{"formula": "cubic aluminum phosphide", "case": "P-site Br, with 6.25% bromine", "xc": "r²SCAN", "lattice constant a [Å]": 5.500, "mean distance from the doped site to its 4 nearest neighbours [Å]": 2.777, "change in volume per atom [%]": 1.196}
{"formula": "Ru7Co5", "sg": "P3m1", "case": "Fe substituting for Ru (site 5 of 7), 4.76% Fe", "xc": "r²SCAN", "remark": "not the ground state", "lattice constant a [Å]": 2.645, "lattice constant c [Å]": 24.77, "mean distance from the doped site to its 12 nearest neighbours [Å]": 2.609, "change in volume per atom [%]": -0.420}
{"formula": "SrCaAg3", "sg": "Cmcm", "xc": "r²SCAN", "lattice constant a [Å]": 4.074, "lattice constant b [Å]": 28.06, "lattice constant c [Å]": 4.681}
{"formula": "Na2LaReN4", "sg": "C2", "xc": "GGA-PBEsol", "lattice constant a [Å]": 7.605, "lattice constant b [Å]": 9.648, "lattice constant c [Å]": 5.378, "density [g/cm³]": 5.083, "mean distance to the nearest neighbour [Å]": 2.054, "mean distance from Re to its 4 nearest neighbours [Å]": 1.832}
{"formula": "ScAg11O18", "sg": "P1", "xc": "HSE", "lattice constant a [Å]": 7.670, "lattice constant b [Å]": 7.784, "lattice constant c [Å]": 8.174}
{"formula": "Cr3Si-type Nb3Pt", "case": "Nb-site Sr, 1/24 substitution", "xc": "r²SCAN", "lattice constant a [Å]": 5.205, "mean distance from the doped site to its 14 nearest neighbours [Å]": 3.107, "change in volume per atom [%]": 1.972}
{"formula": "BaHfN2", "sg": "P4/nmm", "case": "N-site Si (6-fold site), 1/16 substitution", "xc": "r²SCAN", "lattice constant a [Å]": 4.146, "lattice constant c [Å]": 8.696, "mean distance from the doped site to its nearest neighbour [Å]": 2.539, "change in volume per atom [%]": 4.306}
{"formula": "PbFCl-type CaFCl", "case": "at a (001) biaxial strain of +1.2%", "xc": "GGA-PBEsol", "lattice constant a [Å]": 3.892, "lattice constant c [Å]": 6.657, "observed": "unstrained CaFCl (P4/nmm): a = 3.894, c = 6.818 Å (diffraction)"}